According to DFT-r2SCAN, a (001) slab of clausthalite (lead selenide) (18.6 Å thick) has an E_vac − E_VBM of 4.69 eV.
According to DFT-PBE, the (0001) surface of Sc2O3 [R-3c] (4.7 Å film) has an E_vac − E_VBM of 3.88 eV.
According to DFT-PBE, a 2D sheet of WTe2 (tungsten ditelluride) [#160] (3-layer) (remark: doubtful) has an E_vac − E_VBM of 4.68 eV.
At the DFT-PBE level, a 2D sheet of PtMnSeS3 (remark: doubtful) shows an E_vac − E_VBM of 6.10 eV.
Experimentally, Ge2SSe (alloy, Pnma) has an ionisation energy of 5.6 eV (XPS). At the DFT-PBE level, a sheet of Ge2SSe [Pmc21] (2 layers) (remark: doubtful) shows an E_vac − E_VBM of 4.58 eV.
According to DFT-PBEsol, Sr3As4 (010) [#43] (8.9 Å thick) has an E_vac − E_VBM of 3.32 eV.
According to DFT-PBEsol, Ga3InP2As2 (010) [#8] (4.0 Å thick) has an E_vac − E_VBM of 5.35 eV.
According to DFT-PBE, a 2D sheet of MoPBr [#160] (1L) (remark: doubtful) has an E_vac − E_VBM of 3.34 eV.
In the lab, Sb2Se3 (orthorhombic, Pbnm setting, Pnma) shows an ionisation energy of 5.13 eV ((100) face, XPS valence band edge and secondary electron cut-off). According to DFT (LDA), a 2D sheet of Sb2Se3 (antimony selenide) [#62] (2-layer) has an E_vac − E_VBM of 5.21 eV.
At the DFT-r2SCAN level, a (10-11) slab of C (carbon) [#148] (H-terminated 10.2 Å slab) shows an E_vac − E_VBM of 4.10 eV.
According to optB88-vdW, a neutral Se-on-Ge antisite in a sheet of GeSb2Se4 (28-atom cell) (remark: doubtful) has an E_vac − E_VBM of 4.82 eV.
According to MS2, Sn2SSe (11-20) [#166] (4.1 Å thick) has an E_vac − E_VBM of 5.03 eV.
At the DFT (LDA) level, In2SeS (100) [#31] (4.1 Å thick) shows an E_vac − E_VBM of 5.72 eV.
In experiments on GaN (P63mc), the ionisation energy is 7.5 eV (p-type; sum of electron affinity and band gap). According to DFT (LDA), cubic gallium nitride (110) (8.0 Å thick) has an E_vac − E_VBM of 5.92 eV.
Experimentally, MgO (Fm-3m) has an ionisation energy of 6.7 eV (MIES). According to DFT-PBEsol, h-BN-type magnesium oxide (11-20) (5.2 Å thick) has an E_vac − E_VBM of 5.38 eV.
At the HSEsol level, the (11-20) surface of InGaAlAs3 [P3m1] (4.1 Å film) shows an E_vac − E_VBM of 5.79 eV.